DFT results

Q: What does rev-vdW-DF2 give for neutral Mo_i in ordered W0.75Mo0.25S0.5Se1.5 [Cm] (24-atom host supercell)?
A: The largest shift of a host atom is 1.038 Å.

Q: What does DFT (PBEsol) give for a (100)-oriented surface of HfTa4C5 [C2/m] (film thickness 13.7 Å)?
A: The mean distance to the nearest neighbour is 2.134 Å, the distance between the film's outermost nuclei is 12.52 Å and the shortest distance between two atoms is 2.002 Å.

Task: estimate the DFT (PBEsol) result for TaSiC2 [R3m].
Answer: lowest optical phonon at the zone centre (negative if imaginary) 137.7 cm⁻¹

Q: What does DFT (PBEsol) give for the (11-20) surface of AgBiPI [R3m] (8.1 Å film)?
A: The theoretical smallest direct gap is 1.027 eV.

Task: estimate the DFT (PBEsol) result for a (10-10)-oriented surface of RhCo [R-3m] (film thickness 4.5 Å).
Answer: work function 4.86 eV

Task: estimate the r2SCAN meta-GGA result for neutral V_Ti in Heusler Ni2TiAl (32-site supercell, all Δμ = 0 relative to the elemental phases) (remark: doubtful: it includes the strain energy of another functional's geometry).
Answer: defect formation energy 2.82 eV

Q: What does DFT-LDA give for CoNiZrTiO6 [R3] (remark: doubtful: it includes the strain energy of another functional's geometry)?
A: The energy of formation is -2.42 eV per atom.

Q: What does DFT (PBE) give for a (010)-oriented surface of PtNiGe2 [Pmn21] (film thickness 5.6 Å)?
A: The surface energy is 1.24 J/m².

Task: estimate the r2SCAN meta-GGA result for Ba2TiZrO6 [P4/mmm] (remark: doubtful).
Answer: hole mass (harmonic mean over directions) 1.290 m_e

Task: estimate the PBE+D3(BJ) result for MoSeTe [Cm] (remark: doubtful).
Answer: mean electron mass 0.54 electron masses

Task: estimate the DFT (PBE) result for ordered Mg0.75Zn0.25O [P-43m].
Answer: density 3.429 g/cm³, mean distance to the nearest neighbour 1.993 Å, lattice constant a 4.610 Å, mean distance from Zn to its 4 nearest neighbours 2.015 Å and mean distance from Mg to its 4 nearest neighbours 1.990 Å

Task: estimate the DFT (PBE) result for Cu_Zn (site 1 of 2) in ordered Mg0.25Cd0.25Zn0.5O [Pm] (12.5% Cu doping).
Answer: net spin moment of the cell 0.999 μB and largest spin moment on one atom 0.581 μB

Task: estimate the HSE06 hybrid DFT result for a (11-20)-oriented surface of ordered Sc0.5Al0.5N [P3m1] (film thickness 5.0 Å).
Answer: electron affinity 2.18 eV

Q: What does DFT (PBE) give for a (11-20)-oriented surface of AlN (film thickness 11.0 Å)?
A: The mean distance to the nearest neighbour is 1.866 Å, the distance between the film's outermost nuclei is 9.401 Å and the shortest distance between two atoms is 1.802 Å.

Q: What does r2SCAN meta-GGA give for a (110)-oriented surface of Heusler ScCu2In (film thickness 4.5 Å)?
A: The density of states within about 0.2 eV of the Fermi level is 0.703 states/eV per atom.

Q: What does PET-OMat-S (machine-learned potential) give for Sn_Al in ordered In0.5Al0.5N [P3m1] (+1.6% biaxial strain in the (0001) plane (indexed on the ordered cell), 1 in 9)?
A: The substitution energy is 3.00 eV.

Task: estimate the DFT (PBE) result for a film with its surfaces parallel to the (110) planes of RuNiAl2 (t ≈ 10 Å, outermost Al atoms replaced with Si).
Answer: work function 4.88 eV

Q: What does DFT (PBEsol) give for a (110)-oriented surface of TaRu2Al [P4/mmm] (film thickness 8.8 Å) (remark: doubtful: it includes the strain energy of another functional's geometry)?
A: The surface energy is 2.74 J/m².

Q: What does WC give for the (010) surface of WVO4 [Cmmm] (13.7 Å film)?
A: The net moment is 0.36 μB per atom.

Q: What does r2SCAN meta-GGA give for a (010)-oriented surface of HfFeSi [Pnma] (film thickness 3.9 Å) (remark: doubtful)?
A: The work function is 4.28 eV.

Q: What does DFT (PBE) give for zircon LuVO4?
A: The volume is 13.1 Å³ per atom.
When it is measured, the volume is 12.80 Å³/atom (298 K, diffraction).

Q: What does RPBE give for a (11-20)-oriented surface of ordered Mg0.2Zn0.8Te [R3m] (film thickness 4.4 Å)?
A: The ionization potential is 5.45 eV.

Task: estimate the PBE+D3 result for a film with its surfaces parallel to the (10-11) planes of Li3Al2 (~11 Å thick ({411} of the parent cubic lattice), outermost Li replaced by Zn).
Answer: density of states within about 0.2 eV of the Fermi level 0.247 states/eV per atom

Q: What does rev-vdW-DF2 give for ordered Ta0.5Nb0.5MoSe4 [Pmm2]?
A: The density of states within about 0.4 eV of the Fermi level is 0.379 states/eV per atom.

Task: estimate the DFT (PBE) result for the (010) surface of Ga3P2Sb [Imm2] (12.2 Å film).
Answer: ionization potential 4.54 eV

Q: What does DFT (PBE) give for FeTeS [Pmn21] (remark: doubtful)?
A: The mean electron mass is 1.43 electron masses.

Task: estimate the DFT-LDA result for a (11-20)-oriented surface of ordered Ta0.5Nb0.5C [R-3m] (film thickness 6.2 Å).
Answer: surface energy 3.74 J/m²

Q: What does PBE+D3(BJ) give for As_Se (site 2 of 2) in MoSSe [P-6m2] (1/12 substitution)?
A: The theoretical gap between filled and empty levels is 0.000 eV.

Q: What does r2SCAN meta-GGA give for a (11-20)-oriented surface of Ge2SbAuTe5 [P3m1] (film thickness 8.6 Å)?
A: The ionization potential is 4.83 eV.

Task: estimate the PBE+D3(BJ) result for neutral V_Br (next to 3 Li) in LiSbBr4 [R-3m] (24-atom host supercell) (remark: doubtful: the moment doesn't fit the electron count, so bands are partly filled on this k-mesh).
Answer: net spin moment of the cell 0.556 μB and largest spin moment on one atom 0.052 μB

Q: What does DFT (PBE) give for ordered InP0.25As0.75 [Cm]?
A: The energy of formation is -0.25 eV per atom.

Q: What does DFT (PBE) give for a (100)-oriented surface of YNi2B2C [I4/mmm] (film thickness 7.1 Å)?
A: The surface energy is 2.13 J/m².